K [Im-3m] was studied in TPSS, where its computed bandgap energy equals 0.00 eV. Experiment gives K (Im-3m) a band gap of 0 eV (a metal, no gap).

Within GW (G₀W₀@PBE), cubic perovskite CsCdF3 is found to have a computed bandgap energy of 6.06 eV.

PbSi7C8 [R3m] (-1% (0001) biaxial strain) was studied in GGA-PBEsol, where its computed bandgap energy equals 0.00 eV.

Within GW (G₀W₀@PBE), A-type La2O3 (+3% biaxial strain parallel to (0001), zero out-of-plane strain) is found to have a computed bandgap energy of 4.93 eV. When unstrained La2O3 (P-3m1) is measured, the band gap is 6.0 eV (approximate).

Within HSE, ScGe2SbTe5 [P3m1] (+2% (0001) biaxial strain) (remark: doubtful: the step to a band edge, which was taken from another method's bands, may not hold here) is found to have a computed bandgap energy of 0.60 eV.

WMoS2Se2 [P3m1] (-3% (0001) biaxial strain) was studied in DFT-LDA, where its computed bandgap energy equals 0.74 eV. Experimentally, WMoS2Se2 (alloy, P63/mmc) has an optical gap of 1.74 eV (nanostructure, UV-Vis absorbance).

Within LDA+U, Cu2CdPbO4 [P4mm] is found to have a computed bandgap energy of 0.00 eV.

Within DFT-LDA, ScGa2AlO6 [Cm] (under 10 GPa) is found to have a computed bandgap energy of 3.19 eV.

AgLiCl2 [R-3m] (uniaxial strain ∥ [0001]: +0.5%) was studied in PBE+D2, where its computed bandgap energy equals 2.61 eV.

cubic perovskite NaTaO3 was studied in GW (G₀W₀@PBE), where its computed bandgap energy equals 3.45 eV. As measured, NaTaO3 (perovskite) has a band gap of 4.0 eV (undoped photocatalyst).

LaAg2 [Imma] was studied in GGA-PBEsol, where its computed bandgap energy equals 0.00 eV.

Within r²SCAN, h-BN is found to have a computed bandgap energy of 4.12 eV. In experiments on it, the band gap is 5.8 eV (hexagonal (h-BN), reflection).